Q: What does PBEsol+DMFT give for Pd3RhNi4As2P2 (I4mm)?
A: The calculated band gap is 0.00 eV.

Task: estimate the HSE06 result for the (0 1 0) face of Sc2Te3 (C2/c) (12.2 Å film).
Answer: ionization energy 5.54 eV

Q: What does r2SCAN give for neutral V_Au in RhNiAuIn (F-43m) (32-atom cell, from the pure elements)?
A: The defect formation energy is 1.48 eV.

Task: estimate the HSE06 result for neutral V_Mo in ScMo2Al4 (I4/mmm) (28-atom cell).
Answer: density of states within about 0.4 eV of the Fermi level 0.320 states/eV per atom

Task: estimate the PET-OMat-S (machine-learned potential) result for the (110) surface of CaScZnGa (F-43m) (7.3 Å film).
Answer: surface energy 0.78 J/m2

Task: estimate the PBEsol result for the (100) surface of Zr2PtGa2 (P4/mbm) (6.5 Å film).
Answer: work function 3.77 eV

Q: What does mBEEF give for the (0001) face of YZr3 (P63/mmc) (10.4 Å film)?
A: The work function is 3.75 eV.

Task: estimate the PBEsol result for TiRu3RhAl3 (P4mm) (remark: doubtful).
Answer: density of states within about 0.2 eV of the Fermi level 0.584 states/eV per atom

Task: estimate the HSE06 result for P substituting for C (site 3 of 4) in Hf2Ti3Nb3C4 (P3m1) (1 in 16).
Answer: substitution energy 1.10 eV

Q: What does PET-OMat-S (machine-learned potential) give for CoPd3Ni3 (Imm2)?
A: The lowest optical phonon at the zone centre (negative if imaginary) is 71.44 cm⁻¹.

Task: estimate the LDA result for the (11-20) face of KZn4P3 (R-3m) (6.0 Å film).
Answer: ionization energy 4.46 eV

Q: What does HSE06 give for Pb_In in ScInMnSe3 (Cmcm) (1 in 6) (remark: not the ground state)?
A: The density of states within about 0.4 eV of the Fermi level is 0.124 states/eV per atom, the spin polarisation near the Fermi level is -96.62 %, the net spin moment of the cell is 29 μB and the largest spin moment on one atom is 4.302 μB.

Q: What does BEEF-vdW give for MnRuIn2Sn2 (P4212) (remark: doubtful: it includes the strain energy of another functional's geometry)?
A: The energy of mixing from RuInSn and MnInSn in the P4/mbm structure is -30.33 meV/atom.

Task: estimate the LDA result for neutral S_Te (site 5 of 5) in Cd2Hg4STe5 (P3m1) (36-atom cell, from the pure elements) (remark: doubtful: it includes the strain energy of another functional's geometry).
Answer: defect formation energy 0.23 eV

Task: estimate the PET-OMat-S+D3(BJ) (machine-learned potential) result for Na3Cu3P2Se8 (P1).
Answer: highest zone-centre vibration of the computed cell 403.1 cm⁻¹

Q: What does r2SCAN give for Ni substituting for Zn in zinc-blende ZnSe (F-43m) (6.25% Ni)?
A: The net spin moment of the cell is 2 μB and the largest spin moment on one atom is 1.314 μB.

Task: estimate the PBEsol result for the (10-10) face of TiCoGe (P63mc) (10.3 Å film).
Answer: surface energy 2.59 J/m2

Q: What does LDA give for the (100) surface of SrAg2Al2 (I4/mmm) (6.5 Å film) (remark: doubtful: it includes the strain energy of another functional's geometry)?
A: The surface energy is 1.02 J/m2.

Q: What does PET-MAD-S 1.6+D3(BJ) (machine-learned potential) give for In2Po5 (C2/m)?
A: The bulk modulus is 24 GPa.

Task: estimate the PBEsol result for Ag substituting for Pd (site 1 of 4) in PtPd9Zn2 (P4/mmm) (1 in 36).
Answer: density of states within about 0.4 eV of the Fermi level 1.057 states/eV per atom

Q: What does HISS+SOC give for the (11-20) face of Pb3CdS2Se2 (R-3m) (4.2 Å film)?
A: The ionization energy is 5.75 eV.

Q: What does TM give for the (1 0 0) face of K2HOCl (P21/m) (12.1 Å film) (remark: doubtful: the run may have ended in a false, metastable or unconverged electronic or spin state)?
A: The electron affinity is 1.88 eV.

Q: What does HISS+SOC give for a 2D sheet of NbSiSe (P4/nmm) (2 layers)?
A: The calculated band gap is 0.00 eV.

Task: estimate the HSE06 result for CaCl2-type PtO2.
Answer: calculated widest gap near the Fermi level 1.866 eV and calculated gap between filled and empty levels 1.866 eV
Experiment gives PtO2 (P-3m1) a band gap of 1.8 eV (nanostructure, quoted from Jin et al.).

Q: What does PBEsol give for neutral O_i in fluorite UO2 (24-atom cell)?
A: The largest shift of a host atom is 0.128 Å.

Task: estimate the r2SCAN result for MnNb2S6 (C2/m) (remark: not the ground state).
Answer: net moment 0.32 μB/atom

Task: estimate the PBEsol result for FeCoNi (Pnma).
Answer: lowest optical phonon at the zone centre (negative if imaginary) 111.8 cm⁻¹

Task: estimate the PBEsol result for neutral O_i in Pm2O3 (P-3m1) (30-atom cell, Pm-rich).
Answer: defect formation energy 6.87 eV

Task: estimate the HSE06 result for a film, in (11-20) orientation, of In2AuCoSb2 (about 9 Å thick (on the ordered crystal's own axes), with Sn for the outermost In).
Answer: work function 4.65 eV

Q: What does LDA give for the (1 1 0) face of Mg2NiAg (Fm-3m) (6.7 Å film) (remark: doubtful: it includes the strain energy of another functional's geometry)?
A: The surface energy is 1.20 J/m2.

Q: What does LDA give for a sheet of AgGeSeS2 (C2/m) (1 layer)?
A: The calculated band gap is 0.00 eV.

Task: estimate the r2SCAN+rVV10 result for Co2Al2Ge (P-3m1).
Answer: density of states within about 0.4 eV of the Fermi level 0.587 states/eV per atom